CaLaRu2Sn2 (P4mm) by PBEsol (remark: without LO-TO splitting) => highest optical phonon frequency at Γ 220 cm^-1
Te₂As₂S (R3̄m), pressure: 2 GPa by r2SCAN+D3(BJ) (remark: without LO-TO splitting) => highest optical phonon frequency at Γ 238 cm^-1
SrAgGe₃ (I4mm) by HISS (remark: doubtful: differences from other cells or methods may come from unequal k-meshes, smearings or other settings; without LO-TO splitting) => highest optical phonon frequency at Γ 226 cm^-1
InAl3N3As (Pm), at 16 GPa by PBEsol (remark: without LO-TO splitting) => highest optical phonon frequency at Γ 783 cm^-1
NaPt2Se3 (R-3m) by HSE06 (remark: without LO-TO splitting) => highest optical phonon frequency at Γ 236 cm^-1
Rb₂HfBr₄I₂ (C2/m), +2.4% [010] uniaxial strain by PBEsol (remark: without LO-TO splitting) => highest optical phonon frequency at Γ 194 cm^-1
PoAlGaTe₄ (I4̄) by r²SCAN (remark: without LO-TO splitting) => highest optical phonon frequency at Γ 326 cm^-1
TiGeO₄ (P2₁/c) by r²SCAN (remark: without LO-TO splitting) => highest optical phonon frequency at Γ 821 cm^-1
Zr2Pt2Se7Te (P3m1), +1.5% uniaxial strain along [1-100], other dimensions held by r2SCAN+D3(BJ) (remark: without LO-TO splitting) => highest optical phonon frequency at Γ 259 cm^-1
Ba2Zn2AsSbF2 (P4mm) by PET-MAD-S 1.6 (machine-learned potential) (remark: without LO-TO splitting) => highest optical phonon frequency at Γ 255 cm^-1
chalcopyrite magnesium silicon phosphide (I4̄2d) by PBEsol (remark: without LO-TO splitting) => highest optical phonon frequency at Γ 480 cm^-1
Tl₃TaS₄ (I4̄3m) by PBEsol (remark: without LO-TO splitting) => highest optical phonon frequency at Γ 422 cm^-1
TlScF₆ (R3̄) by r²SCAN (remark: without LO-TO splitting) => highest optical phonon frequency at Γ 581 cm^-1
Nb3Cu (Cmmm) by PET-OMAD-S (machine-learned potential) (remark: without LO-TO splitting) => highest optical phonon frequency at Γ 225 cm^-1
ScHBrI (P6₃mc), in the YHBrI lattice by rVV10 (remark: without LO-TO splitting) => highest optical phonon frequency at Γ 866 cm^-1
TiNbMoAl (P4mm), +1.8% [001]/[110] shear strain by SevenNet-0 (machine-learned potential) (remark: without LO-TO splitting) => highest optical phonon frequency at Γ 258 cm^-1
Cu₅Sn (C2/m) by r²SCAN (remark: without LO-TO splitting) => highest optical phonon frequency at Γ 232 cm^-1
Li₂TlAsBr₆ (R3̄), in the Li₂TlSbBr₆ lattice by r²SCAN (remark: without LO-TO splitting) => highest optical phonon frequency at Γ 259 cm^-1
Ag₂HfI₆ (R3̄) by rVV10 (remark: without LO-TO splitting) => highest optical phonon frequency at Γ 135 cm^-1
Hf₅GaN₄ (I4/m), pressure: 6 GPa by r²SCAN (remark: without LO-TO splitting) => highest optical phonon frequency at Γ 524 cm^-1
TiCo2Al2 (I4/mmm), at 6 GPa by EAM (force field) (remark: without LO-TO splitting) => highest optical phonon frequency at Γ 330 cm^-1
paraelectric barium aluminate, +1.5% strain along the [11̄00] axis, no transverse cell relaxation by HSE06 (remark: without LO-TO splitting) => highest optical phonon frequency at Γ 971 cm^-1
SrAg₂Al₂ (I4/mmm) by PET-MAD-S 1.6 (machine-learned potential) (remark: without LO-TO splitting) => highest optical phonon frequency at Γ 302 cm^-1
TaV₂N₃ (P4/mmm) by MACE-MPA-0 (machine-learned potential) (remark: without LO-TO splitting) => highest optical phonon frequency at Γ 512 cm^-1
Sb₂S₂Se (R3̄m), pressure: 4.5 GPa by CHGNet 0.3.0+D3(BJ) (machine-learned potential) (remark: doubtful: it relaxed to a cell whose proportions differ from the given one's by over 8%; without LO-TO splitting) => highest optical phonon frequency at Γ 418 cm^-1
Pt₂CdGa₂ (P3̄m1) by PET-OMat-S (machine-learned potential) (remark: without LO-TO splitting) => highest optical phonon frequency at Γ 201 cm^-1
Ga₄NP₂Sb (P3m1), +2% [11̄00] uniaxial strain by r²SCAN (remark: without LO-TO splitting) => highest optical phonon frequency at Γ 603 cm^-1
ZrNi₂Cu₃ (P6/mmm) by HSE06 (remark: without LO-TO splitting) => highest optical phonon frequency at Γ 354 cm^-1
ScNbMoGa (P4mm), +1% biaxial (110) strain at constant perpendicular cell length by HSE06 (remark: without LO-TO splitting) => highest optical phonon frequency at Γ 274 cm^-1
Ag₂CdGeSe₂Te₂ (C2), +1% strain along the [010] axis, no transverse cell relaxation by PBEsol (remark: without LO-TO splitting) => highest optical phonon frequency at Γ 244 cm^-1
InAl2PAs2 (Immm) by PET-OMAD-S (machine-learned potential) (remark: without LO-TO splitting) => highest optical phonon frequency at Γ 284 cm^-1
calcite (calcium carbonate), +0.75% (101̄0) biaxial strain by r²SCAN (remark: without LO-TO splitting) => highest optical phonon frequency at Γ 1441 cm^-1; vs experimental value: CaCO3 (calcite, R-3c): highest zone-centre phonon 1440 cm⁻¹ (powder, film, micro-Raman)